PbV2O6 (P-31m) by PBEsol → enthalpy of formation -2.13 eV/atom [lab value: PbV2O6 (Pnma): formation enthalpy = -1842 kJ/mol (room-temperature solution calorimetry)]
trigonal AuAg₅Sn₆ (P3̄m1) by r2SCAN → enthalpy of formation 0.04 eV/atom
monoclinic Ba₂MoAgO₆ (C2/m) by PBEsol → enthalpy of formation -2.16 eV/atom
Mg2LaPt (Cmcm) by r2SCAN → enthalpy of formation -0.76 eV/atom